Computed values

With MACE-MPA-0 (machine-learned potential), we obtain for ReZn [Pm-3m] a c11 of 159.3 GPa, a c12 of 223.8 GPa and a c44 of 117.1 GPa. Calculations on Nb3MoN4 [Pmm2] ([010] axis strained uniaxially by +3%) with DFT-PBEsol yield a density of electronic states g(E) within roughly 0.2 eV on either side of the Fermi level of 0.298 states/eV per atom, an E_strain of 19.87 meV per atom and a tension-positive uniaxial stress of 20.13 GPa. With RPBE, we obtain for Sr2TiMnO6 [P4/mmm] (remark: not the ground state) a heat of formation of -2.67 eV per atom. With PBE+SOC, we obtain for ordered Mg0.5Cd0.5Te [P3m1] (biaxial ε∥ = +1.5%, (0001) plane) a calculated minimum direct band gap of 1.181 eV. With DFT (LDA), we obtain for AlN (aluminum nitride) [P-6m2] an average volume per atom of 11.2 Å³ per atom. Experimentally, AlN (P63mc) has a volume of 10.43 Å³/atom (diffraction). Calculations on Cs2Ni2Ge2O7 [P-31m] with DFT (r2SCAN) yield a net magnetic moment μ of 0.00 Bohr magnetons per atom. With PBE+D3(BJ), we obtain for ZnTe (zinc telluride) (+1.6% biaxial strain in (001), no Poisson relaxation) an E_strain of 3.625 meV per atom and a mean in-plane stress (negative in compression) of 1.691 GPa. With DFT (r2SCAN), we obtain for NaMgAs [P4/nmm] (-1.5% uniaxial strain along [100], other dimensions held) a static k value of 15.0. With r²SCAN+rVV10, we obtain for GeSi3C3Sn [P3m1] (at p = 1.5 GPa) a calculated band gap of 0.00 eV. With DFT-PBEsol, we obtain for MoCo2Ni [Pmm2] (remark: doubtful: it includes the strain energy of another functional's geometry) a heat of formation of 0.05 eV per atom. Calculations on Ca3Cr4Ga4 [I-43m] with DFT-PBE yield a cell length a of 7.700 Å. With DFT (r2SCAN), we obtain for GeSi2 [P3m1] a c33 of 195.1 GPa, a c44 of 59.68 GPa, a νH of 0.204, an estimated Vickers hardness (empirical correlation) of 9.972 GPa, a longitudinal sound speed in the polycrystalline material of 7.213 km s⁻¹ and an isotropic aggregate VS of 4.399 km s⁻¹. Calculations on ordered Sc0.25In0.25Al0.5N [I-4] with DFT (LDA) (remark: doubtful: it includes the strain energy of another functional's geometry) yield a heat of formation of -1.35 eV per atom. With DFT (LDA), we obtain for SnBi2S6 [R3] (biaxial ε∥ = +2%, (0001) plane) a density of electronic states g(E) within roughly 0.2 eV on either side of the Fermi level of 0.465 states/eV per atom. With DFT-PBE, we obtain for ordered MgCdPBr0.5Cl0.5 [C2] ([010] axis strained uniaxially by +1.5%) an average volume per atom of 29.0 Å³ per atom. Calculations on AuAlS2 [P-3m1] with DFT (r2SCAN) yield a lowest zone-center optical phonon frequency (negative if imaginary) of -92.00 cm⁻¹. With PET-OMAD-S (machine-learned potential), we obtain for Rb2PtCl4 (rubidium tetrachloroplatinate) [P4/mmm] a Voigt–Reuss–Hill shear modulus of 7.45 GPa, a VRH Young's modulus of 18.59 GPa, a c11 of 23.28 GPa, a c12 of 4.80 GPa, a c13 of 8.04 GPa and a c33 of 21.92 GPa. With DFT (r2SCAN), we obtain for simple cubic germanium an average volume per atom of 19.2 Å³ per atom. In the lab, Ge (Fd-3m) shows a volume of 22.64 Å³/atom (298 K, diffraction). Calculations on ordered Sb2Se0.5Te2.5 [C2/m] ([100] axis strained uniaxially by -1%) with DFT (r2SCAN) yield a calculated band gap of 0.00 eV. With DFT-PBEsol, we obtain for FePtMn2 [F-43m] a net magnetic moment μ of 1.88 Bohr magnetons per atom. Calculations on MgFeNi4O8 [F-43m] with PBE+U yield a heat of formation of -1.45 eV per atom. Calculations on Cd3STe2 [I-4m2] with hybrid DFT (HSE06) yield a calculated minimum direct band gap of 1.353 eV. Calculations on Pt2PdNiSi4 [Pm] (at p = 5 GPa) with DFT-PBE yield a density of electronic states g(E) within roughly 0.2 eV on either side of the Fermi level of 0.287 states/eV per atom. With DFT-PBEsol, we obtain for In2GaAl2P5 [Cm] (remark: doubtful) an average electron effective mass of 0.34 m₀. Calculations on willemite-II silicon nitride (+3% biaxial strain in (001), no Poisson relaxation) with AM05 yield a calculated minimum direct band gap of 3.871 eV. Experimentally, unstrained Si3N4 (γ, spinel, Fd-3m) has a band gap of 5.05 eV. Calculations on ordered CdS0.5Se0.5 [P-6m2] (+2.4% biaxial strain in (0001), no Poisson relaxation) with DFT (r2SCAN) yield an average nearest-neighbor distance ⟨dNN⟩ of 2.833 Å, a minimum first-shell distance around Cd of 2.820 Å and a maximum distance from Cd to its first-shell neighbors of 3.377 Å. Calculations on GeO [Cmce] with DFT (LDA) yield a hole conductivity effective mass (directional harmonic mean) of 1.012 m₀. With rSCAN, we obtain for ZrTiVN3 [P3m1] (remark: doubtful: it includes the strain energy of another functional's geometry) a heat of formation of -1.66 eV per atom. Calculations on BP [P-6m2] (+1% biaxial strain in the (0001) plane) with rev-vdW-DF2 yield an E_strain of 4.905 meV per atom and a mean in-plane stress (negative in compression) of 4.889 GPa. With PET-MAD-S 1.6 (machine-learned potential), we obtain for cuprite (cuprous oxide) ([111] axis strained uniaxially by -1.5%) (remark: without LO-TO splitting) an ω_max(Γ) of 663 cm⁻¹. In experiments on unstrained Cu2O (cuprite, Pn-3m), the highest zone-centre phonon is 605 cm⁻¹ (single crystal, infrared reflectance with Kramers-Kronig transformation). Calculations on La2FeCoSi2 [P-4m2] with PET-OMat-S (machine-learned potential) yield a lowest zone-center optical phonon frequency (negative if imaginary) of 97.75 cm⁻¹. Calculations on CuZn5O6 [P3m1] with DFT-PBEsol yield a net magnetic moment μ of 0.03 Bohr magnetons per atom.